In experiments on Ge1 O8 Zr3 (I-42m), the volume is 10.91 Å³/atom (diffraction). SevenNet-0 (machine-learned potential) gives Ge1 O8 Zr3 (space group Pmm2) a cell volume per atom of 11.6 Å3/atom.

GFN1-xTB (tight binding) gives ordered Sn$_{0.1}$Ge$_{0.1}$Si$_{0.8}$ (space group R3m) (+0.75% biaxial strain in the (0001) plane) a cell volume per atom of 23.3 Å3/atom.

Stillinger-Weber (force field) gives Cd4 Hg2 S5 Se1 (space group P3m1) (+3% biaxial strain in the (11-20) plane) a cell volume per atom of 26.4 Å3/atom.

PBEsol gives SnSiGe2 (space group R3m) (+0.5% biaxial strain in the (10-10) plane) a cell volume per atom of 24.9 Å3/atom.